In experiments on Sn (Fd-3m), the bulk modulus is 42.5 GPa (semiconducting form). Within DFT-PBEsol, alpha-Sn [Fd-3m, cubic] is found to have a bulk modulus K of 43 GPa. orthorhombic V₂S₅ [Cmmm, orthorhombic] (started as P2/m) was studied in DFT-PBE, where its computed energy band gap equals 0.00 eV. tetragonal ScCu₂ [I4/mmm, tetragonal] (at 10 GPa) was studied in DFT-PBE, where its electronic DOS in a window of about ±0.2 eV centered on the Fermi energy equals 0.374 states/eV per atom and its average band velocity magnitude at E_F equals 5.094 10⁵ m/s. tetragonal Mo₉PtNiCu [P4mm, tetragonal] (+1.6% biaxial strain in the (001) plane) was studied in DFT-PBE, where its electronic DOS in a window of about ±0.4 eV centered on the Fermi energy equals 0.780 states/eV per atom. In experiments on unstrained BaTiO3 (Pm-3m), the band gap is 3.41 eV (thermal gap from high-temperature equilibrium conductivity (above 600 C), conductivity minimum vs PO2). cubic BaTiO₃ (-3.6% uniaxial strain along [111]) was studied in DFT-PBE, where its computed E_g^dir equals 1.696 eV. Pt2PdNiGe4 [Pm] (at 6 GPa) was studied in WC, where its mean atomic volume equals 15.1 A^3/atom. trigonal PbSnP₂ [P3m1, trigonal] was studied in B3PW91, where its computed E_g^dir equals 1.751 eV. FePtNi6 [Cmcm] (-0.75% biaxial strain in the (010) plane) was studied in rVV10, where its electronic DOS in a window of about ±0.4 eV centered on the Fermi energy equals 1.181 states/eV per atom, its spin polarization P close to the Fermi level equals -49.53 % and its maximum atom-resolved spin moment equals 2.821 Bohr magnetons. Within PET-MAD-S 1.6 (machine-learned potential), hexagonal CaBaH₄ [P-6m2, hexagonal] (remark: without LO-TO splitting) is found to have an ω_max(Γ) of 1203 cm^-1. Within PBEsol+SOC, tetragonal BaAg₂As₂ [I4/mmm, tetragonal] (+4.5% uniaxial strain along [100]) is found to have an electronic DOS in a window of about ±0.2 eV centered on the Fermi energy of 0.376 states/eV per atom. zinc-blende SiGe was studied in rSCAN, where its Voigt–Reuss–Hill shear modulus equals 63.55 GPa, its modulus of elasticity (Hill average) equals 152.6 GPa, its C11 equals 149.0 GPa, its C12 equals 52.89 GPa and its C44 equals 76.61 GPa. As measured, unstrained Cu2MnSnS4 (I-42m) has a saturation moment per atom of 0.5875 μB (in a saturating field, 1.4 K, vibrating-sample magnetometry). stannite-type Cu₂MnSnS₄ (-0.75% biaxial strain in the (001) plane) was studied in HSEsol, where its net spin moment equals 0.62 Bohr magnetons per atom. orthorhombic Y₂In₃GaN₆ [Pmm2, orthorhombic] (at 4 GPa) was studied in DFT-PBEsol, where its a-axis lattice constant equals 3.279 Å, its cell parameter along the b axis equals 4.678 Å, its c equals 9.769 Å, its ρ_calc equals 7.492 g/cm³ and its average nearest-neighbor distance equals 2.278 Å. Within DFT-PBEsol, hexagonal La₂ScAlO₆ [P-6m2, hexagonal] is found to have a ΔE_f of -3.37 eV per atom. In the lab, GeSe (Pnma) shows a volume of 22.57 Å³/atom (diffraction). rock-salt GeSe [Fm-3m, cubic] was studied in MS2, where its mean atomic volume equals 21.6 A^3/atom. Within HSE03, SnHfO4 [F-43m] is found to have a computed energy band gap of 5.21 eV. Within PET-OMAD-S (machine-learned potential), Ga2InB3As6 [P3m1] (remark: doubtful: it includes the strain energy of another functional's geometry) is found to have a ΔE_f of 0.22 eV per atom. Within PET-OMat-S (machine-learned potential), rhombohedral TaMoCSi [R3m, rhombohedral] (+1.6% biaxial strain in the (0001) plane) is found to have a mean atomic volume of 13.8 A^3/atom. Ga6AlP4As3 [R3m] was studied in MACE-MPA-0 (machine-learned potential), where its Voigt–Reuss–Hill shear modulus equals 40.58 GPa, its modulus of elasticity (Hill average) equals 103.7 GPa, its C11 equals 139.1 GPa, its C12 equals 51.70 GPa, its C13 equals 42.58 GPa and its C33 equals 146.3 GPa. Within MACE-MPA-0 (machine-learned potential), a sheet of Ti2Se3S3 (remark: doubtful; without LO-TO splitting) is found to have an ω_max(Γ) of 497 cm^-1. monoclinic WTaGeSi₃ [Cm, monoclinic] was studied in optB88-vdW, where its ΔE_f equals -0.08 eV per atom. Within optB88-vdW, orthorhombic AgNS₂ [Imm2, orthorhombic] is found to have a computed energy band gap of 0.00 eV. A freestanding sheet of SnGeSSe (+4% biaxial strain in its plane) was studied in DFT (LDA), where its strain-induced change in total energy equals 23.10 meV/atom and its average in-plane stress σ_2D (+ tensile, − compressive) equals 2.025 N/m. trigonal AuBSe₂ [P3m1, trigonal] was studied in DFT-PBEsol, where its electronic DOS in a window of about ±0.2 eV centered on the Fermi energy equals 0.254 states/eV per atom.